First-principles data

L12 Pt3In (space group Pm-3m), -0.8% biaxial strain in the (111) plane / SevenNet-l3i5 (machine-learned potential) / volume per atom: 16.5 Å^3/atom [experiment: unstrained Pt3In (Pm-3m): volume 15.86 Å³/atom (diffraction)]